## Al2NaS3I (No. 8), (001)-plane biaxial strain: -2.25%, cell clamped out of plane
r²SCAN results
static dielectric constant ε0: 6

## NiBaO3 (No. 186)
r²SCAN results
remark: doubtful; without LO-TO splitting
highest Γ-point phonon frequency: 648 cm^-1

## BaO4IBr (No. 41)
r²SCAN results
direction-averaged hole mass mh (harmonic mean): 1.529 m0
frequency of the highest optical mode at Γ in the computed cell: 739.5 cm^-1

## Al2RbKS4 (No. 6)
r²SCAN results
unit-cell edge length a: 6.852 Å
unit-cell edge length b: 5.797 Å
unit-cell edge length c: 6.976 Å
density ρ: 2.081 g cm⁻³
average nearest-neighbor distance ⟨dNN⟩: 2.506 Å
angle between the a and c axes of the conventional cell: 117.9 deg

## ZnCoSc (No. 74)
r²SCAN results
average DOS within approximately ±0.2 eV of the Fermi level: 0.638 states/eV per atom
Hill-averaged shear modulus GH: 61.18 GPa
E_VRH: 158.5 GPa
Poisson's ratio from the Hill-averaged bulk and shear moduli: 0.295
longitudinal wave speed cL in a polycrystal: 5.721 km/s
speed of sound (shear waves, polycrystal): 3.083 km/s

## ordered Si0.5Ge0.25Sn0.25 (No. 42), under 1 GPa pressure
r²SCAN results
distance from Sn to its farthest first-shell neighbor: 2.614 Å
relative volume change: -1.438 %

## Sn2Al3RhLa3 (No. 189)
PET-OMat-S (machine-learned potential) results
c44: 60.06 GPa
Poisson's ratio from the Hill-averaged bulk and shear moduli: 0.274
longitudinal wave speed cL in a polycrystal: 4.285 km/s
speed of sound (shear waves, polycrystal): 2.393 km/s
Debye characteristic temperature from elastic data: 271.4 K

## AlRhRuTi (No. 216)
LDA results
lowest zone-center optical phonon frequency (negative if imaginary): 241.1 cm^-1

## Pb6Se3TeS2 (No. 12)
HSE06 results
ΔHf: -0.6 eV per atom

## Hf3Ir6Zn2Ga (Immm)
HSEsol results
calculated energy gap: 0.0 eV

## SrAgIn (C2/m)
HSE06 results
calculated energy gap: 0.0 eV

## SnSeS (I212121)
r²SCAN results
V/N: 31 Å³/atom

## AlGaPSb (No. 156)
HSE06 results
calculated energy gap: 0.9 eV

## Mn2Sc3Mg (No. 123)
r²SCAN results
remark: doubtful: it relaxed to a cell whose proportions differ from the given one's by over 8%
lowest zone-center optical phonon frequency (negative if imaginary): 104.7 cm^-1

## ordered Ge0.5Si0.5O2 (No. 17)
MS1 results
ΔHf: -2.3 eV per atom

## Ni3Ga2Ge (P-3m1)
PBEsol results
V/N: 12 Å³/atom

## Ag3Cu5 (No. 38)
MACE-MPA-0 (machine-learned potential) results
Hill-averaged shear modulus GH: 29.20 GPa
E_VRH: 80.38 GPa
Poisson's ratio from the Hill-averaged bulk and shear moduli: 0.377
longitudinal wave speed cL in a polycrystal: 3.991 km/s
speed of sound (shear waves, polycrystal): 1.776 km/s
Debye characteristic temperature from elastic data: 245.4 K

## HgSrBaSb2 (No. 36)
MS-B86bl results
remark: doubtful: the gap is so narrow that the bands may be inverted
direction-averaged hole mass mh (harmonic mean): 0.155 m0

## Ag3Pd2La (No. 191)
r²SCAN results
resistivity ρ at 300 K: 14 μΩ cm

## Al3Ir2Rh (No. 123)
PET-OMat-S (machine-learned potential) results
c44: 119.9 GPa
Poisson's ratio from the Hill-averaged bulk and shear moduli: 0.295
longitudinal wave speed cL in a polycrystal: 5.508 km/s
speed of sound (shear waves, polycrystal): 2.969 km/s
Debye characteristic temperature from elastic data: 413.1 K

## CuIrZrMg (No. 216)
HISS results
average DOS within approximately ±0.2 eV of the Fermi level: 0.434 states/eV per atom
average Fermi velocity: 5.790 10⁵ m/s
Hill-averaged shear modulus GH: 50.40 GPa
E_VRH: 135.8 GPa
c11: 186.9 GPa
c12: 128.4 GPa

## CuBC4N4 (P-43m)
SevenNet-0 (machine-learned potential) results
ΔHf: 0.1 eV per atom

## Sn2LaKO6 (No. 12), keeping the KLaTi2O6 lattice
PBEsol results
lowest zone-center optical phonon frequency (negative if imaginary): -106.4 cm^-1
average high-frequency dielectric constant: 3.482
long-wavelength index of refraction (isotropic average): 1.866

## Ca3SiS (No. 74)
HSE06 results
density ρ: 2.106 g cm⁻³
average nearest-neighbor distance ⟨dNN⟩: 2.777 Å
unit-cell edge length a: 7.271 Å
unit-cell edge length b: 10.77 Å
unit-cell edge length c: 7.266 Å
average distance d_avg from S to the 6 nearest atoms: 2.751 Å

## Ag4Lu3LaO4 (No. 107)
r²SCAN results
ΔHf: -2.1 eV per atom

## WZnBa2O6 (No. 139), keeping the Sr2ZnWO6 lattice
HISS+SOC results
calculated minimum direct energy gap: 5.580 eV

## OsSc2Zn3 (No. 123), keeping the Mg3Sc2Os lattice
vdW-DF3-opt1 results
average DOS within approximately ±0.2 eV of the Fermi level: 0.456 states/eV per atom

## GaRhRuHf (No. 216), biaxially strained by +1.5% in the (001) plane
PET-OMat-S (machine-learned potential) results
V/N: 16 Å³/atom

## 1T-NbTe2, +2.25% [11-20] uniaxial strain
rVV10 results
remark: without LO-TO splitting
highest Γ-point phonon frequency: 240 cm^-1
experimental value: unstrained NbTe2 (monoclinic distorted 1T, C2/m): highest zone-centre phonon = 254.1 cm⁻¹ (Raman spectroscopy)

## SnGe3Se2STe (No. 6)
rVV10 results
remark: doubtful
CBM effective mass: 0.23 m0

## GaHf2Si3 (No. 166)
v2-sregTM results
average DOS within approximately ±0.2 eV of the Fermi level: 0.497 states/eV per atom

## Sn4Ni (No. 139), biaxially strained by +2.4% in the (001) plane
r²SCAN results
strain component in the direction normal to (001): -1.062 %